Simulation summary

DFT-r2SCAN gives tetragonal GaMg13O12 (P4/nmm, #129) (no spin) a mean atomic volume of 10.1 A^3/atom.

r²SCAN+rVV10 predicts that monoclinic SnBeLi2Te4 (Pm, #6) has a mean atomic volume of 27.2 A^3/atom.

DFT (LDA) predicts that monoclinic AlGaBaLi2O2N2 (P2/m, #10) has a mean atomic volume of 11.6 A^3/atom.

DFT-r2SCAN gives Sr4Al7Si16 (P-43n) a mean atomic volume of 21.8 A^3/atom.

r²SCAN+U predicts that orthorhombic Fe4O5 (Cmcm, #63) has a mean atomic volume of 10.0 A^3/atom. In the lab, it shows a volume of 9.94 Å³/atom (diffraction).

DFT-r2SCAN predicts that Tm5S7 (C2/m) has a mean atomic volume of 21.7 A^3/atom.

r²SCAN+rVV10 gives tetragonal TaAuAg2Te4 (P-42m, #111) a mean atomic volume of 31.3 A^3/atom.

DFT-r2SCAN predicts that Mg3Mo5Rh4 (P4/mmm) has a mean atomic volume of 15.1 A^3/atom.